α-ThSi2-type lanthanum disilicide [No. 141], neutral missing lanthanum atom, 30-atom cell, La-rich growth conditions
functional: r2SCAN+SOC
remark: doubtful: it includes the strain energy of another functional's geometry
defect formation energy: 3.78 eV

Mo6SnS8 Chevrel phase, substitutional bromine on the sulfur site (3-fold site), 1/16 substitution
functional: DFT (PBE)
substitution energy: 0.36 eV

BaPd2PAs [No. 123]
functional: DFT (PBEsol)
remark: doubtful
density of states within about 0.4 eV of the Fermi level: 0.436 states/eV per atom

ordered NbAs0.5P0.5 [No. 44], neutral missing arsenic atom, 36-atom simulation cell, +2% equibiaxial strain parallel to (001), a {001} plane of the underlying tetragonal lattice
functional: DFT (PBE)
mean outward shift of the defect site's first shell of neighbours: 0.005 Å
largest shift of a host atom: 0.068 Å

TaNbO5 [Cm], (010) surface, 5.8 Å film
functional: DFT (PBE)
electron affinity: 3.73 eV

TiVSi4 [No. 22]
functional: DFT-LDA
energy of formation: -0.57 eV per atom

rock-salt barium selenide [No. 225]
functional: r2SCAN meta-GGA
lattice constant a: 6.647 Å
density: 4.892 g/cm³
mean distance to the nearest neighbour: 3.324 Å
shortest distance between two atoms: 3.324 Å
measured: a = 6.59 Å (powder, X-ray diffraction), density = 5.02 g/cm³ (B1)

wurtzite SiGe [P63mc], (10-10) surface, 13.6 Å film, hydrogen-capped
functional: SCAN
electron affinity: 3.60 eV

O3-sodium ferrite, (11-20) slab, thickness t = 6.1 Å
functional: DFT (PBE)
remark: not the ground state
net moment: 0.75 μB per atom

potassium [No. 229], (111) slab, thickness t = 16.8 Å
functional: RPBE
remark: doubtful: it includes the strain energy of another functional's geometry
surface energy: 0.11 J/m²
measured: K (bcc, Im-3m): mean surface energy = 0.149 J/m²

famatinite-type Cu3SbSe4, neutral antisite antimony on the copper sublattice (site 1 of 2), calculated in a cell of 32 atoms
functional: r2SCAN meta-GGA
density of states within about 0.4 eV of the Fermi level: 0.369 states/eV per atom

HfTiVN3 [No. 156], substitutional oxygen on the nitrogen site (next to 3 Hf and 3 Ti), 8.33% O doping
functional: DFT-LDA
density of states within about 0.4 eV of the Fermi level: 0.510 states/eV per atom